DFT results

1. HfSSe in P1̄, no. 2: rSCAN calculated maximum gap around the Fermi energy 1.045 eV, calculated energy separation between the highest filled and lowest empty states 1.045 eV
2. PoS in P1: PBEsol calculated maximum gap around the Fermi energy 0.412 eV, calculated energy separation between the highest filled and lowest empty states 0.412 eV
3. alpha-UO₃ in P3̄m1, no. 164: revM11 calculated maximum gap around the Fermi energy 8.503 eV, calculated energy separation between the highest filled and lowest empty states 8.503 eV [experiment: UO3 (P-3m1): band gap = 2.26 eV (film, UV-vis spectroscopy)]
4. CaLa2HfO6 in R3, V substituting for Hf, 1 in 4: r2SCAN0 calculated maximum gap around the Fermi energy 4.201 eV, calculated energy separation between the highest filled and lowest empty states 4.201 eV, M_tot per cell 1 Bohr magnetons, highest spin moment of any atom 0.858 Bohr magnetons
5. 8H-ZnS, tungsten substituting for zinc (site 4 of 4), 1 in 24: HSE06 calculated maximum gap around the Fermi energy 1.982 eV, calculated energy separation between the highest filled and lowest empty states 0.804 eV [experiment: undoped ZnS (8H, P63mc): band gap = 3.83 eV]
6. HgGa₄Sb₄Se in R3m, no. 160, aluminum substituting for gallium (site 4 of 4), 1 in 16: r2SCAN+rVV10 calculated maximum gap around the Fermi energy 0.224 eV, calculated energy separation between the highest filled and lowest empty states 0.224 eV
7. V₅S₈ in C2/m, no. 12, bismuth substituting for vanadium (site 1 of 3), 1 in 10: HSE06 calculated maximum gap around the Fermi energy 0.432 eV, calculated energy separation between the highest filled and lowest empty states 0.432 eV, M_tot per cell 16 Bohr magnetons, highest spin moment of any atom 1.977 Bohr magnetons
8. P₂S₅ in C2/c, no. 15, silicon substituting for phosphorus, 1 in 8: rVV10 calculated maximum gap around the Fermi energy 0.841 eV, calculated energy separation between the highest filled and lowest empty states 0.000 eV
9. Mg₂CdZnO₄ in Pm, no. 6, neutral cadmium vacancy (site 2 of 2), 32-atom cell: r2SCAN+D3(BJ) calculated maximum gap around the Fermi energy 1.559 eV, calculated energy separation between the highest filled and lowest empty states 0.040 eV
10. CdHg6ZnS8 in P-42m: HSE06 calculated maximum gap around the Fermi energy 0.895 eV, calculated energy separation between the highest filled and lowest empty states 0.895 eV
11. cation-ordered rocksalt Li₃NbO₄, nickel substituting for lithium, 1 in 12: HSE06 (remark: doubtful) calculated maximum gap around the Fermi energy 1.830 eV
12. BiGaO₃ in Pmc2₁, no. 26: HSE06 calculated maximum gap around the Fermi energy 3.656 eV, calculated energy separation between the highest filled and lowest empty states 3.656 eV
13. GaAl5Sb6 in R3, neutral Sb-on-Ga antisite, 48-atom cell: DD-r2SCANH calculated maximum gap around the Fermi energy 0.873 eV, calculated energy separation between the highest filled and lowest empty states 0.873 eV
14. K2NiF4-type Ca₂SiO₄, antimony substituting for silicon, 1 in 5: r2SCAN+D3(BJ) calculated maximum gap around the Fermi energy 3.284 eV, calculated energy separation between the highest filled and lowest empty states 0.343 eV
15. rhombohedral LiNbO₃ in R3c, no. 161: MS-B86bl calculated maximum gap around the Fermi energy 3.812 eV, calculated energy separation between the highest filled and lowest empty states 3.812 eV [experiment: optical gap = 3.8 eV (single crystal, onset of fundamental absorption, approximate)]
16. CaGeO3 perovskite in Pnma, Sn substituting for Ge, 1 in 8: LDA calculated maximum gap around the Fermi energy 2.296 eV, calculated energy separation between the highest filled and lowest empty states 2.296 eV